Calculated properties

HSE06 gives rubidium sodium manganese oxide (Rb₂NaMnO₄) (space group No. 11) an atomic volume of 17.7 Å^3/atom. Experiment gives it a volume of 17.55 Å³/atom (293 K, diffraction).
N12 predicts that an intermetallic Ta₇Cr₆(101̄1) slab (space group No. 166) (4.2 Å film) has a work function φ of 3.59 eV.
PBEsol gives an intermetallic Co₂PdNi₅(112̄0) slab (space group No. 160) (3.8 Å film) a calculated energy gap of 0.00 eV.
r2SCAN gives substitutional P on the N site (site 1 of 5) in tantalum tungsten molybdenum nitride (TaW₃MoN₅) (space group No. 156) (1 in 20) a ΔE_sub of 1.27 eV.
HSE06 predicts that ullmannite-type IrBiS has a K0 of 145 GPa.
HSE06 gives the (11-20) surface of TiMo3Ga2C2 (space group P3m1) (6.1 Å film) (remark: doubtful: it includes the strain energy of another functional's geometry) a surface formation energy of 2.57 J/m2.
GFN1-xTB (tight binding) gives InAl₃GaP₃As₂ (space group No. 8) an atomic volume of 22.4 Å^3/atom.
BEEF-vdW gives a neutral Sr monovacancy in intermetallic Sr₂PtZn₃Ga₄ (space group No. 115) (30-atom cell, from the pure elements) (remark: doubtful: it includes the strain energy of another functional's geometry) a defect formation enthalpy ΔHf of 2.76 eV.
PBEsol gives an intermetallic Ti₃Fe₂Al(101) slab (space group No. 123) (5.6 Å film) a surface formation energy of 2.48 J/m2.
LDA predicts that a (101̄0)-oriented surface of indium antimonide (In₃Sb₂) (space group No. 164) (12.7 Å film) (remark: doubtful) has a DOS near EF (about ±0.2 eV) of 0.378 states/eV per atom.
r2SCAN predicts that intermetallic Ti₂Ni₃Cu (space group No. 164) has a DOS near EF (about ±0.2 eV) of 0.850 states/eV per atom.
HSE06 gives intermetallic Ta₂Nb₂Ru (space group No. 139) a DOS near EF (about ±0.2 eV) of 0.467 states/eV per atom.